- NaBrF in I4/mmm, at 1.5 GPa: PET-MAD-S 1.6 (machine-learned potential) volume per atom 18.4 A^3/atom
- Mg3Sb2P4 in P-43m, +1.2% biaxial strain in the (001) plane: MACE-MPA-0 (machine-learned potential) volume per atom 25.8 A^3/atom
- rhombohedral NbTi<sub>4</sub>N<sub>5</sub> in R-3m, +1.5% uniaxial strain along [0001]: GFN1-xTB (tight binding) volume per atom 8.6 A^3/atom
- orthorhombic Zn<sub>2</sub>Ba in Imma, -2% biaxial strain in the (001) plane: GGA-PBE volume per atom 28.4 A^3/atom
- tetragonal ordered In<sub>0.25</sub>Ga<sub>0.25</sub>Al<sub>0.5</sub>N in P-42m: rev-vdW-DF2 volume per atom 12.1 A^3/atom
- rhombohedral ordered Sc<sub>0.5</sub>Al<sub>0.5</sub>N in R-3m: GGA-PBE volume per atom 10.0 A^3/atom
- KNbCl6 in F-43m: optB88-vdW volume per atom 29.1 A^3/atom
- cesium silver antimony chloride double perovskite: r²SCAN volume per atom 30.6 A^3/atom [lab value: volume 30.32 Å³/atom (213 K, diffraction)]
- rhombohedral Al<sub>2</sub>Mo<sub>3</sub>Nb<sub>3</sub> in R32: PET-OMAD-S (machine-learned potential) volume per atom 15.9 A^3/atom
- HfZr2TiO8 in Amm2, at 4 GPa: GGA-PBE volume per atom 10.9 A^3/atom
- tetragonal Pd<sub>2</sub>LaSi<sub>2</sub> in I4/mmm, +0.75% biaxial strain in the (001) plane: CHGNet 0.3.0 (machine-learned potential) volume per atom 18.6 A^3/atom
- VWS2Se2 in P-6m2: PBE+D3(BJ) volume per atom 18.3 A^3/atom
- monoclinic PtSSe in Cm, P3m1 order: GFN1-xTB (tight binding) (remark: doubtful: it relaxed to a cell whose proportions differ from the given one's by over 8%) volume per atom 18.3 A^3/atom
- trigonal ordered Ga<sub>0.75</sub>Al<sub>0.25</sub>As in P3m1, +1.2% uniaxial strain along [0001]: GFN1-xTB (tight binding) volume per atom 23.6 A^3/atom
- monoclinic SnCuNiCo in P2<sub>1</sub>/m, -0.75% uniaxial strain along [001]: GGA-PBE volume per atom 13.4 A^3/atom
- Ag3VO4 in C2/c, -1.5% biaxial strain in the (001) plane: GGA-PBEsol volume per atom 13.8 A^3/atom [lab value: unstrained Ag3VO4 (C2/c): volume 14.58 Å³/atom (100 K, diffraction)]